Crystal & Space group & System & Functional & Result & experiment \\
\hline
ZnGeAs2 & Pna21 & - & HSE06 & length of lattice vector a 6.899 Å; b 8.025 Å; lattice constant c 6.589 Å; mass density 5.242 g/cm3; average nearest-neighbor distance 2.437 Å; average distance between Zn and its 4 nearest neighbours 2.473 Å & ZnGeAs2 (chalcopyrite, I-42d): density = 5.32 g/cm³ \\
Ga2Al3PSb4 & R3m & - & r2SCAN & length of lattice vector a 4.257 Å; lattice constant c 52.18 Å; mass density 4.491 g/cm3; average nearest-neighbor distance 2.570 Å & - \\
RbBaP & F-43m & - & r2SCAN & length of lattice vector a 7.786 Å; mass density 3.572 g/cm3; average nearest-neighbor distance 3.371 Å & - \\
B3N2P & C222 & at 3 GPa & r2SCAN & length of lattice vector a 3.949 Å; b 11.80 Å; lattice constant c 3.948 Å; mass density 3.301 g/cm3; average nearest-neighbor distance 1.671 Å; minimum distance from B to its nearest neighbors 1.625 Å & - \\
SnGe2STe2 & P3m1 & at 2 GPa & r2SCAN & length of lattice vector a 4.120 Å; lattice constant c 10.53 Å; mass density 5.913 g/cm3; average nearest-neighbor distance 2.770 Å; minimum distance from Ge to its nearest neighbors 2.802 Å; longest Ge–X distance (X = first-shell neighbor) 3.171 Å & - \\
iodine trichloride & P-1 & - & HSE06+D3 & length of lattice vector a 5.626 Å; b 5.971 Å; lattice constant c 8.554 Å; mass density 2.886 g/cm3; average nearest-neighbor distance 2.437 Å; minimum distance from I to its nearest neighbors 2.345 Å & a = 5.48 Å (X-ray diffraction, on the paper's own axes), density = 3.117 g/cm³ (288 K) \\
ordered Cd0.25Zn0.75Te & P-4m2 & - & r2SCAN & length of lattice vector a 4.390 Å; lattice constant c 12.52 Å; mass density 5.639 g/cm3; average nearest-neighbor distance 2.676 Å; minimum distance from Cd to its nearest neighbors 2.812 Å; longest Cd–X distance (X = first-shell neighbor) 2.812 Å & - \\
ordered NbW0.5Mo0.5 & Cmm2 & - & r2SCAN & length of lattice vector a 3.215 Å; b 4.569 Å; lattice constant c 9.131 Å; mass density 11.53 g/cm3; average nearest-neighbor distance 2.738 Å & - \\
B2NP & Pmc21 & -1.2% biaxial strain in the (100) plane & r2SCAN & length of lattice vector a 2.894 Å; b 4.970 Å; lattice constant c 4.726 Å; mass density 3.254 g/cm3; average nearest-neighbor distance 1.688 Å; minimum distance from B to its nearest neighbors 1.590 Å & - \\
CdHgZn5S7 & R3m & - & r2SCAN & length of lattice vector a 3.895 Å; lattice constant c 67.74 Å; mass density 4.839 g/cm3; average nearest-neighbor distance 2.356 Å & - \\
YGa3N4 & I-42m & - & r2SCAN & length of lattice vector a 4.738 Å; lattice constant c 9.167 Å; mass density 5.716 g/cm3; average nearest-neighbor distance 1.995 Å & - \\
CsCo2P2 & I4/mmm & - & PBEsol & length of lattice vector a 3.640 Å; lattice constant c 14.29 Å; mass density 5.487 g/cm3; average nearest-neighbor distance 2.442 Å & - \\